Formula, Symmetry, Case, Functional, Remark, Result, lab value
Ti4AuInN2, P-6m2, -, r2SCAN, -, cell length a 3.061 Å; c-axis lattice parameter 13.68 Å, -
CeAu4Zn2, I4/mmm, -, PBEsol, -, cell length a 6.904 Å; c-axis lattice parameter 5.277 Å, "a = 6.996, c = 5.312 Å (single crystal, single-crystal X-ray diffraction)"
cadmium zinc telluride Cd₃Zn₂Te₅, "I4̄m2, tetragonal", -, r2SCAN, -, cell length a 4.495 Å; c-axis lattice parameter 32.13 Å, -
thallium telluride Tl₅Te₃, "I4/mcm, tetragonal", "S substitutional on Te (10-fold site), 1 in every 12 substituted", r2SCAN, -, cell length a 9.081 Å; c-axis lattice parameter 12.79 Å; average nearest-neighbor distance at the 10-coordinate dopant site 3.470 Å; relative change in mean atomic volume 0.007 %, -
cesium calcium iodide Cs₂CaI₄, "I4/mmm, tetragonal", -, HSE06, -, cell length a 6.165 Å; c-axis lattice parameter 19.33 Å; calculated density 3.678 g cm⁻³; mean nearest-neighbour distance 3.308 Å; minimum distance between any two atoms 3.082 Å, -
intermetallic InYGa, "P6̄2m, hexagonal", -, r2SCAN, -, cell length a 7.441 Å; c-axis lattice parameter 4.300 Å; calculated density 6.607 g cm⁻³; mean nearest-neighbour distance 2.845 Å; mean Y–neighbor distance (11 nearest neighbors) 3.238 Å, -
CaSnO3, R-3, "Au substituting for Sn, 12.5% Au", HSE06, -, cell length a 5.501 Å; c-axis lattice parameter 15.32 Å; average nearest-neighbor distance at the 6-coordinate dopant site 2.106 Å; relative change in mean atomic volume 0.158 %, -
lithium lanthanum iron oxide LiLa₂FeO₆, "R3̄, rhombohedral", "Mg substitutional on Fe, 1 in every 4 substituted", r2SCAN, not the ground state, cell length a 5.535 Å; c-axis lattice parameter 12.94 Å; average nearest-neighbor distance at the 6-coordinate dopant site 1.991 Å; relative change in mean atomic volume 2.073 %, -
ZnGeO₃ ilmenite, -, "Cu substitutional on Zn, 1 in every 8 substituted", r2SCAN, -, cell length a 4.973 Å; c-axis lattice parameter 13.86 Å; average nearest-neighbor distance at the 3-coordinate dopant site 2.018 Å; relative change in mean atomic volume -0.116 %, -
MgZn₅S₅Se, "P3m1, trigonal", -, HSE06, -, cell length a 3.895 Å; c-axis lattice parameter 19.11 Å, -
beryllium mercury telluride BeHg₂Te₃, "Cm, monoclinic", "Cd substitutional on Hg, 1 in every 12 substituted", r2SCAN, -, cell length a 7.645 Å; b lattice parameter 13.20 Å; c-axis lattice parameter 7.230 Å; average nearest-neighbor distance at the 4-coordinate dopant site 2.835 Å; relative change in mean atomic volume 0.015 %, -
barium hafnium sulfide Ba₅Hf₄S₁₃, "I4/mmm, tetragonal", "Pb substitutional on Ba (site 2 of 3), 1 in every 10 substituted", r2SCAN, -, cell length a 4.988 Å; c-axis lattice parameter 45.62 Å; relative change in mean atomic volume 0.083 %, -
tungsten titanium silicide WTiSi₂, "Pmn2₁, orthorhombic", -, r2SCAN, -, cell length a 3.981 Å; b lattice parameter 6.026 Å; c-axis lattice parameter 4.814 Å; calculated density 8.278 g cm⁻³; mean nearest-neighbour distance 2.510 Å; minimum distance between any two atoms 2.499 Å, -
AlBNP, "P3m1, trigonal", "Zn substitutional on B, 1 in every 9 substituted", r2SCAN, -, cell length a 3.181 Å; c-axis lattice parameter 5.360 Å; average distance from the dopant atom to the nearest neighboring atom 1.979 Å; relative change in mean atomic volume 2.555 %, -
intermetallic Zr₅Mo, "P1̄, triclinic", -, r2SCAN, -, cell length a 3.412 Å; b lattice parameter 5.803 Å; c-axis lattice parameter 7.371 Å; calculated density 6.998 g cm⁻³; mean nearest-neighbour distance 2.883 Å; mean Mo–neighbor distance (8 nearest neighbors) 2.857 Å, -
MnNi2Al3, -, "(110) film, about 8 Å thick", PBEsol, -, cell length a 3.959 Å; b lattice parameter 9.194 Å; mean nearest-neighbour distance 2.444 Å; thickness excluding van der Waals radii 6.220 Å, -